Computed values

## tetragonal hafnia, point defect F_O, 25% F-doped, under -3% (001) epitaxial strain
DFT (PBEsol) results
remark: doubtful
length of lattice vector c: 5.326 angstrom

## AlIn in #166, point defect Si_In, 1 in every 16 substituted
DFT (PBE) results
remark: doubtful
length of lattice vector c: 15.01 angstrom

## GaBSb2 in #160, point defect Ge_Sb (next to 1 B and 3 Ga), 12.5% Ge doping
r2SCAN meta-GGA results
remark: doubtful
length of lattice vector c: 19.98 angstrom

## TaNbO5 in #10, point defect W_Nb, 1 in every 4 substituted
DFT (PBEsol) results
remark: doubtful
length of lattice vector c: 6.776 angstrom

## HfZrSe4 in P-3m1, Mo substituting for Hf, under +1.5% of biaxial strain in the (0001) plane, 1 in 4
rev-vdW-DF2 results
remark: doubtful
length of lattice vector c: 12.14 angstrom

## K6Cl5Br in C2/m, S substituting for Cl (site 1 of 3), 20% S
DFT (PBEsol) results
remark: doubtful
length of lattice vector c: 7.795 angstrom

## Lu2ScAlO6 in #146
DFT (PBEsol) results
remark: doubtful
length of lattice vector c: 14.04 angstrom

## Au3Cu in #123, point defect In_Au (site 1 of 2), biaxial ε_∥ = +1.5% on (001), doping level 1/24
DFT (PBE) results
remark: doubtful
length of lattice vector c: 4.025 angstrom

## HfSnS4 in #164, point defect Bi_Hf, 1 in every 4 substituted
r2SCAN+rVV10 results
remark: doubtful: two programs disagree under rev-vdW-DF2
length of lattice vector c: 11.85 angstrom
change in average atomic volume: 2.448 %

## α-quartz germania, point defect N_O, 16.7% N doping
DFT (PBEsol) results
length of lattice vector c: 5.689 angstrom
average distance from the dopant site to its 2 nearest neighbors: 1.851 angstrom
change in average atomic volume: -0.265 %

## KSbF6 in P42/mcm
DFT (PBEsol) results
remark: doubtful
length of lattice vector c: 9.826 angstrom
expt.: a = 5.16, c = 10.07 Å (single crystal, single-crystal X-ray diffraction)

## Bi3As5 in #160
DFT (PBE) results
remark: doubtful: differences from other cells or methods may come from unequal k-meshes, smearings or other settings
length of lattice vector c: 11.22 angstrom

## PbSiAs2 in #160, point defect Al_Si, biaxially strained by -1.5% in the ordered crystal's own (0001) plane, 1 out of 7
PBE+D3(BJ) results
remark: doubtful
length of lattice vector c: 26.24 angstrom
change in average atomic volume: 0.439 %

## Ni4SnSi3 in #25
r2SCAN meta-GGA results
length of lattice vector c: 4.852 angstrom
theoretical density: 7.157 g/cm³
⟨d_NN⟩: 2.360 angstrom
mean interatomic distance between tin and its 10 nearest neighbouring atoms: 2.678 angstrom

## MgCuO2 in I41/amd
DFT-LDA results
remark: doubtful
length of lattice vector c: 9.062 angstrom

## Na2BaNBr in P4/mmm, Cd substituting for Na, 25% Cd
DFT (PBEsol) results
length of lattice vector c: 5.634 angstrom
average distance from the dopant site to its 2 nearest neighbors: 2.083 angstrom
change in average atomic volume: -0.137 %

## Cu4SiGeO8 in #119
DFT (PBEsol) results
remark: doubtful
length of lattice vector c: 9.877 angstrom
mean interatomic distance between germanium and its 4 nearest neighbouring atoms: 1.805 angstrom

## WMo3S4Te4 in #156, point defect Br_Te (site 1 of 4), 1 in every 12 substituted
rev-vdW-DF2 results
remark: doubtful
length of lattice vector c: 26.45 angstrom